First-principles data

Within GGA-PBE, rhombohedral La2AlGaO6 in R-3 (under 15 GPa) (remark: doubtful) is found to have a hole eff. mass (directional harmonic avg.) of 1.237 m0.

Within GGA-PBE, W2C in Pbcn is found to have a maximum first-shell C–neighbour separation r_max of 2.133 Å.

RuGe in Pm-3m was studied in GGA-PBEsol, where its theoretical density equals 10.68 g/cm3, its average nearest-neighbor distance ⟨dNN⟩ equals 2.598 Å, its lattice parameter along the a axis equals 3.000 Å and its average of the 8 shortest interatomic distances from the Ge site equals 2.598 Å.

Measurements on unstrained WSe2 (P63/mmc) find a highest zone-centre phonon of 310 cm⁻¹ (resonant Raman scattering). Within DFT-LDA, 2H-WSe2 in P63/mmc (+1% biaxial strain in the (0001) plane, other dimensions held) (remark: without LO-TO splitting) is found to have a highest phonon wavenumber at q = 0 (without LO–TO splitting) of 307 cm-1.

Within GGA-PBE, monoclinic RuCoIr2Si8 in P2/m (ε_[010] = +1.5%, uniaxial) is found to have a N(E) within ~0.4 eV of EF of 0.443 states/eV per atom, an energy difference ΔE with respect to the unstrained lattice of 0.553 meV/atom and a uniaxial tensile stress (negative in compression) of 0.725 GPa.

Within rev-vdW-DF2, trigonal ScGe2SbTe5 in P3m1 (biaxial ε∥ = +0.75%, (0001) plane) is found to have a hole eff. mass (directional harmonic avg.) of 0.136 m0, an energy difference ΔE with respect to the unstrained lattice of 0.766 meV/atom and a mean biaxial stress (tension positive) of 0.594 GPa.

A sheet of BiSbTe3 was studied in PBE+D3(BJ), where its ionization potential equals 5.08 eV.

monoclinic GeSn2N4 in Pm (under 2 GPa) was studied in GGA-PBE, where its CBM effective mass equals 0.17 m0.

monoclinic BaHfH6 in C2/m was studied in DFT-LDA, where its ΔEf equals -0.44 eV atom⁻¹.

Within r²SCAN, cubic Li3SbTe4 in P-43m is found to have a theoretical energy gap of 1.11 eV.

Within SevenNet-0 (machine-learned potential), monoclinic SnSi2O6 in C2/c (biaxial ε∥ = -1%, (100) plane) is found to have an energy difference ΔE with respect to the unstrained lattice of 1.635 meV/atom and a mean biaxial stress (tension positive) of -2.077 GPa.

trigonal CsBiRe2O8 in P-3m1 (biaxial ε∥ = -1.5%, (0001) plane) was studied in PET-OMAD-S (machine-learned potential), where its energy difference ΔE with respect to the unstrained lattice equals 0.891 meV/atom and its mean biaxial stress (tension positive) equals -0.445 GPa.

Within rVV10, SnCdTiTe4 in R3m is found to have a volume of 31.0 A^3/atom.

Within WC, hexagonal Y5Pb3 in P6_3/mcm is found to have a N(E) within ~0.4 eV of EF of 0.683 states/eV per atom.

rhombohedral Hf4ZrC4O in R3m was studied in MACE-MPA-0 (machine-learned potential), where its G_VRH equals 159.1 GPa, its Hill-averaged Young's modulus equals 395.4 GPa, its stiffness matrix element C11 equals 495.1 GPa, its stiffness matrix element C12 equals 153.0 GPa, its stiffness matrix element C13 equals 143.0 GPa and its stiffness matrix element C33 equals 439.1 GPa.

Within GGA-PBEsol, monoclinic Y2ScInN4 in C2/m (ε_[001] = +1.2%, uniaxial) is found to have a theoretical Eg^dir of 1.421 eV.

tetragonal ThOs2Si2 in I4/mmm (ε_[001] = +1.5%, uniaxial) was studied in GGA-PBEsol, where its N(E) within ~0.2 eV of EF equals 0.542 states/eV per atom, its energy difference ΔE with respect to the unstrained lattice equals 2.632 meV/atom and its uniaxial tensile stress (negative in compression) equals 2.985 GPa.

Measurements on CuGaO2 (phase not stated) find an optical gap of 3.6 eV (direct absorption edge, at F and L points). 2H-CuGaO2 in P63/mmc was studied in AM05, where its theoretical energy gap equals 0.89 eV.

trigonal WMo2 in P-3m1 (biaxial ε∥ = +0.5%, (0001) plane) was studied in EAM (force field), where its volume equals 15.9 A^3/atom.

Within r²SCAN, body-centered cubic rubidium is found to have a N(E) within ~0.2 eV of EF of 0.827 states/eV per atom and an average vF of 8.174 10⁵ m/s.

Within MACE-MPA-0 (machine-learned potential), orthorhombic Pb2BiTaO6 in Pmna is found to have a ΔEf of -1.82 eV atom⁻¹.

Sc6GaC2Bi in P4/mmm (+3% uniaxial strain along [001]) was studied in GGA-PBEsol, where its N(E) within ~0.2 eV of EF equals 0.523 states/eV per atom, its energy difference ΔE with respect to the unstrained lattice equals 10.25 meV/atom and its uniaxial tensile stress (negative in compression) equals 5.974 GPa.

Experiment gives CaSe (Fm-3m) a smallest direct gap of 4.9 eV (NaCl structure, 2 K, at X). Within PBEsol+SOC, rock-salt calcium selenide is found to have a theoretical Eg^dir of 2.795 eV.

HfMnO2S2 in Cmmm (at 16 GPa) was studied in GGA-PBEsol, where its volume equals 13.0 A^3/atom.

tetragonal YLuAl4C4 in P4/m was studied in r²SCAN, where its N(E) within ~0.2 eV of EF equals 0.274 states/eV per atom.

Experimentally, CdZnSe2 (alloy, F-43m) has a band gap of 2.1 eV (experimental value quoted from Adachi's 2009 compilation). rhombohedral CdZnSe2 in R3m was studied in HSE06@PBE, where its theoretical Eg^dir equals 1.420 eV.

Within GGA-PBE, hexagonal Pd4GeSi in P-6m2 is found to have a volume of 14.9 A^3/atom.

Measurements on BN (hexagonal (α-BN), P63/mmc) find a band gap of 6.0 eV (approximate). w-BN in P63mc was studied in GW (G0W0 from PBE), where its theoretical energy gap equals 6.73 eV.

Ag3I2Br in P-6m2 was studied in GGA-PBE, where its theoretical density equals 6.411 g/cm3, its average nearest-neighbor distance ⟨dNN⟩ equals 3.020 Å, its lattice parameter along the a axis equals 4.303 Å, its c-axis lattice parameter equals 10.62 Å and its d_avg (Ag site to first-shell neighbours) equals 3.069 Å.

tetragonal Mn2PdZn in P4/mmm was studied in GGA-PBE, where its lattice parameter along the a axis equals 3.164 Å, its c-axis lattice parameter equals 5.825 Å, its theoretical density equals 8.021 g/cm3 and its average nearest-neighbor distance ⟨dNN⟩ equals 2.663 Å.

Within r2SCAN+D3(BJ), trigonal In2AlAsSb2 in P3m1 (under 4 GPa) (remark: doubtful: the gap is so narrow that the bands may be crossed or inverted) is found to have a theoretical energy gap of 0.11 eV.

Within GGA-PBE, cubic MnPtNiIn in F-43m is found to have a N(E) within ~0.2 eV of EF of 0.590 states/eV per atom, an average vF of 5.403 10⁵ m/s, a spin polarization P close to the Fermi level of -29.34 % and a highest spin magnetic moment among all atomic sites of 3.691 μB.